| Formula | Symmetry | System | Theory | Remark | Result | expt. |
|---|---|---|---|---|---|---|
| PtCdF6 | P-31c | on the lattice of ZnPtF6 | HSE06 | - | effective mass of electrons 1.69 mₑ | - |
| NbGe2 | I4/mmm | - | HISS | - | calculated bandgap 0.00 eV | NbGe2 (P6222): band gap 0 eV (a metal, no gap) |
| rutile SnO2 | P42/mnm | -0.75% biaxial strain in the (100) plane | r2SCAN | - | effective mass of electrons 0.22 mₑ | unstrained SnO2 (P42/mnm): electron mass 0.3 m_e (density-of-states) |
| RuHfBr6 | P-31m | - | r2SCAN | doubtful | effective mass of electrons 1.53 mₑ | - |
| BaCu2Se2 | Pnma | +2.4% biaxial strain in the (001) plane, other dimensions held | evGW0@r2SCAN | - | calculated minimum direct band gap 1.175 eV | BaCu2Se2 (Pnma): optical gap 1.8 eV (roughly, at room temperature, by optical transmission and diffuse reflectance, on a polycrystal) |
| YSi2 | P6/mmm | +3.38% shear strain between [1-100] and [11-20] | PBEsol | - | DOS within ~0.2 eV of E_F 0.576 states/eV per atom; average Fermi velocity 6.762 10⁵ m/s | - |
| NpP | Pm-3m | - | WC | - | magnetic moment per atom 1.89 μB per atom | - |
| ZnHg3S2Se2 | Cmm2 | -3% uniaxial strain along [100] | r2SCAN | - | largest Zn–ligand distance in the first coordination shell 2.476 Å; mean lateral strain ε_lat 1.019 % | - |
| SnMg3SrN4 | Cm | - | MS-PBEl | - | mean atomic volume 14.4 Å³/atom | - |
| OsCrNb4B4 | P4/m | - | r2SCAN+rVV10 | - | DOS within ~0.2 eV of E_F 0.442 states/eV per atom | - |
| CuPd2Al | P4/mmm | - | LDA | - | elastic stiffness constant C13 167.9 GPa; elastic stiffness constant C33 250.2 GPa; elastic stiffness constant C44 112.7 GPa; VRH Poisson's ratio 0.316; longitudinal wave speed c_L in a polycrystal 5.673 km s⁻¹; transverse sound velocity v_t of the polycrystalline aggregate 2.945 km s⁻¹ | - |
| Co3Mn | P63/mmc | +2% biaxial strain in the (0001) plane, other dimensions held | PBEsol | - | magnetic moment per atom 0.57 μB per atom | unstrained Co0.75Mn0.25 (alloy, Fm-3m): saturation moment per atom 0.5 μB (magnetisation) |
| Na2MgCdF6 | R3 | - | SevenNet-0 (machine-learned potential) | without LO-TO splitting | highest phonon wavenumber at q = 0 (without LO–TO splitting) 457 1/cm | - |
| Co2Pt5Ru3Si5 | R3m | - | r2SCAN | - | DOS within ~0.4 eV of E_F 0.818 states/eV per atom | - |
| GdOH | R-3m | +1.5% biaxial strain in the (0001) plane | HSE06 | - | calculated bandgap 3.71 eV | - |
| PbGe3O8 | C2/m | -0.8% uniaxial strain along [010] | r2SCAN | - | mean atomic volume 10.4 Å³/atom | - |